Calculated properties

According to PET-MAD-S 1.6 (machine-learned potential), Ti3Ge2Si (P63/mmc) has an elastic constant C44 of 108.4 GPa.

According to GGA-PBEsol, Ge3Si3N8 (P-6, #174) (+0.5% uniaxial deformation along [0001]) has a lowest ω_opt(Γ) (< 0 if imaginary) of 135.8 1/cm and an average ε∞ of 4.735.

According to GGA-PBEsol, PbCdS2O6 (Pm, #6) (biaxially strained by +0.75% in the (001) plane) has a lattice parameter a of 4.396 Å, a cell parameter along the b axis of 5.275 Å, a unit-cell edge length c of 6.182 Å, a calculated density of 5.862 g/cc, a mean NN distance of 1.729 Å and a shortest center-to-vertex distance in the O coordination polyhedron of 1.533 Å.

According to GGA-PBE, TaNbC2 (P4/mmm, #123) has a density of states within about 0.4 eV of the Fermi energy of 0.343 states/eV per atom and a configurational energy (R-3m ordering taken as zero) of 1.407 meV per atom.

At the GGA-PBEsol level, LaLuO3 (P3m1, #156) (biaxially strained by +0.8% in the (0001) plane) shows a lattice parameter a of 3.759 Å, a unit-cell edge length c of 5.801 Å, a calculated density of 8.465 g/cc, a mean NN distance of 2.257 Å, a shortest center-to-vertex distance in the O coordination polyhedron of 2.107 Å and a longest O–neighbour distance in the first coordination sphere of 3.072 Å.

At the GGA-PBE level, Ga4Al3P7 (R3m, #160) (ordered R3m structure with 14% unlike-atom pairs) shows a volume per atom of 20.9 Å^3/atom.

According to GGA-PBEsol, Lu2Ge2O7 (Fd-3m) (on the lattice of Lu2Zr2O7) has a bulk modulus B of 96 GPa.

According to HSE06@PBE, AgInSTe (I212121, #24) has a calculated E_gap of 0.99 eV.

At the GGA-PBE level, Ga2In2AsSb3 (Pm, #6) shows a density of states within about 0.2 eV of the Fermi energy of 0.067 states/eV per atom.

According to B3LYP, 1T-HfS2 (P-3m1, #164) has a calculated min. direct gap of 3.144 eV.

At the LDA (VWN) level, Fe2Mn (P-3m1, #164) (remark: not the ground state) shows a net magnetization of 0.00 μB/atom.

At the MACE-MPA-0 (machine-learned potential) level, KPdS6I (P312) shows an E_f of 0.14 eV/atom.

At the GGA-PBE level, InGaAl2Sb4 (P1, #1) (ordered P1 structure with 58% unlike-atom pairs) (remark: doubtful: it includes the strain energy of another functional's geometry) shows an E_f of -0.15 eV/atom.

At the LDA level, Ta5As4 (I4/m, #87) (remark: doubtful: it includes the strain energy of another functional's geometry) shows an E_f of -0.54 eV/atom.

According to HSEsol, Ag3CuBr4 (R-3m) (on the lattice of Ag3CuCl4) has a calculated E_gap of 1.70 eV.

According to Tersoff (force field), Ge7Si3 (R3m) has a volume per atom of 21.8 Å^3/atom.

According to PET-OMAD-S+D3(BJ) (machine-learned potential), Al4Se3S (P3m1, #156) has a lowest ω_opt(Γ) (< 0 if imaginary) of 30.69 1/cm.

According to GGA-PBE, TiCoNiSi6 (P3m1, #156) (+2% uniaxial deformation along [11-20]) has an average transverse strain of -0.627 %.

According to GGA-PBE, CuPt-ordered Ga2AsSb (R3m, #160) (ordered Pm structure with 50% unlike-atom pairs) has a configurational energy (R3m ordering taken as zero) of 0.000 meV per atom.

According to EAM (force field), Ag (Fm-3m, #225) has a polycrystalline longitudinal elastic wave velocity vl of 3.707 km s⁻¹, an isotropic aggregate VS of 1.688 km s⁻¹ and a Debye temperature derived from elastic moduli of 219.9 K. Experimentally, Ag (Fm-3m) has a longitudinal speed of sound of 3.6 km/s (approximate), a transverse speed of sound of 1.61 km/s (isotropic) and a Debye temperature of 227 K (from the heat capacity).

At the GGA-PBE level, Ta3WC4 (P-1) (C2/m order with 42% unlike pairs) shows a volume per atom of 10.9 Å^3/atom.

According to PET-MAD-S 1.6 (machine-learned potential), WMo2Si6 (C222, #21) (biaxially strained by -4.5% in the (001) plane, cell otherwise fixed) has an E_strained − E_unstrained of 88.38 meV per atom and a mean in-plane normal stress in the tension-positive convention of -27.81 GPa.

According to GGA-PBEsol, Ti2GaSeS2 (C2, #5) has a shortest center-to-vertex distance in the Ga coordination polyhedron of 2.463 Å and a longest Ga–neighbour distance in the first coordination sphere of 2.657 Å.

According to GGA-PBEsol, Sn2Cu5Te7 (C2) (-3% uniaxial strain along [001], other dimensions held) has a mean NN distance of 2.544 Å, a shortest center-to-vertex distance in the Cu coordination polyhedron of 2.502 Å and a longest Cu–neighbour distance in the first coordination sphere of 2.517 Å.